First-principles data

compound  symmetry  system  method  remark  result  measured
Au1 Co6 In4 Sn1  P3m1  -  MACE-MPA-0 (machine-learned potential)  -  bulk modulus B 87 GPa  -
Ca2 Cl2 Te1  P-3m1  -  rev-vdW-DF2  -  volume per atom 28 Å³ per atom  -
Ti3MoCN  Amm2  -  vdW-DF2  doubtful: it includes the strain energy of another functional's geometry  E_f -0.8 eV/atom  -
Nb2 Ni1 Ru6 Ta3  P4mm  -  PBEsol  -  wavenumber of the lowest-lying optical phonon at the Brillouin zone centre (negative if imaginary) 41.62 cm^-1  -
BaLaS2F  P4/nmm  -  revPBE0  -  calculated E_g 2.1 eV  -
Al1 As1 In1 P1  P3m1  -  SCAN  -  directionally averaged hole effective mass (harmonic mean) 0.220 m_e  -
La3 Mg4 Sr1  P4/mmm  -  PBEsol  -  elastic stiffness constant C33 42.45 GPa; elastic stiffness constant C44 34.11 GPa; Poisson's ratio (Voigt–Reuss–Hill average) 0.249; isotropic aggregate V_P 3.799 km/s; polycrystalline transverse sound velocity 2.196 km/s; elastic Debye temperature θ_D 231.1 K  -
Ag5 F4 I1  I4/m  (001) in-plane biaxial strain of +1.5%  r²SCAN  -  strain-induced change in total energy 2.516 meV atom⁻¹; average of the two in-plane principal stresses (tension taken as positive) 1.767 GPa  -
Ba3 N3 V1  Cmcm  -  PBEsol  -  volume per atom 21 Å³ per atom  -
Co2 Ir1 Ru1 Si4  Pmmm  at a pressure of 5 GPa  r²SCAN  -  near-Fermi-level density of states (DOS, window half-width ≈ 0.2 eV) 0.363 states/eV per atom  -
MgSiO3 post-perovskite  -  ε_[100] = -1.2%, uniaxial  r2SCAN+D3(BJ)  -  volume per atom 8 Å³ per atom  unstrained MgSiO3 (Pbca): volume = 10.39 Å³/atom (diffraction)
Cr2 Pd3 Pt5  Pm  non-spin-polarized  r²SCAN  -  calculated E_g 0.0 eV  -
Cd1 S1 Se1 Sn1  Pmm2  at a pressure of 2 GPa  r2SCAN+rVV10  -  volume per atom 23 Å³ per atom  -
TaMnIr2  Pmmm  at 2 GPa  PBEsol  not the ground state  a-axis lattice constant 3.749 Å; b lattice parameter 3.865 Å; unit cell dimension c 3.880 Å; density 18.32 g/cc; mean distance to the closest neighbouring atom 2.692 Å; min. Mn–1NN distance 2.692 Å  -
CH8N4O4Te  P-1  (100) in-plane biaxial strain of -1%  rVV10  doubtful: the cell isn't fully relaxed  directionally averaged hole effective mass (harmonic mean) 2.761 m_e; strain-induced change in total energy 0.108 meV atom⁻¹; average of the two in-plane principal stresses (tension taken as positive) -0.191 GPa  -
Al1 As1 In1 Sb1  P4/mmm  -  OFR2  -  near-Fermi-level density of states (DOS, window half-width ≈ 0.2 eV) 0.552 states/eV per atom; average electron speed at the Fermi level 6.937 10⁵ m/s  -